Q: What does DFT-PBEsol give for hexagonal Cu2CaSi (space group P6_3/mmc, #194) (wavelength: 555, thickness: 10)?
A: The minimum principal-axis plasma energy ħω_p,min is 3.72 eV, the plasma frequency anisotropy ωp,mid/ωp,max along the principal axes is 1, the reflectance (555 nm) is 49 %, the quasi-static Q_LSPR (−ε1/ε2) at 555 nm is 0.27, the lightness index L* is 76 and the color coordinate a* is 5.

Task: estimate the DFT (r2SCAN) result for KBiO3 (space group Cmcm) (temperature: 300).
Answer: r2SCAN Boltzmann-transport lattice thermal conductivity κl along the best-conducting direction at 300 K 20.05 W m⁻¹ K⁻¹, smallest principal value of the lattice thermal conductivity tensor at 300 K calculated with the r²SCAN functional 2.57 W m⁻¹ K⁻¹, maximum-to-minimum directional phonon thermal conductivity ratio at 300 K from the r²SCAN functional 7.8, direction-averaged phonon thermal conductivity of the isotopically pure crystal at 300 K from the Boltzmann transport equation with r2SCAN 11.01 W m⁻¹ K⁻¹, mean fractional phonon linewidth ⟨Γ/ω⟩ at T = 300 K from r²SCAN 2.1 % and relative weight of four-phonon processes in the scattering of heat-conducting phonons at 300 K (r2SCAN Boltzmann transport) 7 %

Task: estimate the hybrid DFT (HSE06) result for monoclinic Nb2O5 (space group C2, #5).
Answer: calculated smallest valence-to-conduction band separation at the same k-point 3.90 eV
Experimentally, Nb2O5 (orthorhombic T-phase, Pbam) has a band gap of 3.42 eV (powder, UV-vis spectroscopy).

Q: What does DFT-PBE give for tetragonal Al4SiTe4 (space group I-4, #82)?
A: The minimum directional electron effective mass is 0.37 m0, the electron effective mass in the heaviest direction is 0.72 m0, the electron density-of-states effective mass is 0.80 m0, the interband spacing to the next-higher band at the electron band edge is 0.51 eV, the minimum energy separation to the next conduction band for states near the CBM is 0.14 eV and the smallest principal effective mass of holes is 0.59 m0.

Task: estimate the hybrid DFT (HSE06) result for CeP2O7 (space group Pca21).
Answer: calculated energy gap 3.34 eV

Q: What does DFT (r2SCAN) give for cubic PbBr2 (space group Fm-3m, #225)?
A: The calculated density is 6.09 g/cm³ and the cohesive energy of the solid is 2.86 eV per atom.
Experiment gives PbBr2 (Pnma) a density of 6.667 g/cm³ and a cohesive energy of 2.42 eV per atom (heats of formation).

Q: What does DFT (r2SCAN) give for tetragonal CuLi2Si2 (space group I4_1/amd, #141) (wavelength: 633, thickness: 10)?
A: The minimum principal-axis plasma energy ħω_p,min is 4.40 eV, the reflectance (633 nm) is 36 %, the quasi-static Q_LSPR (−ε1/ε2) at 633 nm is 0.32, the lightness index L* is 55, the color coordinate a* is 16 and the yellowness (b*) is -14.

Q: What does r2SCAN's bands fitted to HSE06's (with spin-orbit coupling) give for trigonal Al4Ga2O9 (space group P-3c1, #165) (temperature: 300, bands: hse06, carriers: holes, doping: 19)?
A: The E_CBM − E_VBM of the bands used (HSE06+SOC) is 6.57 eV.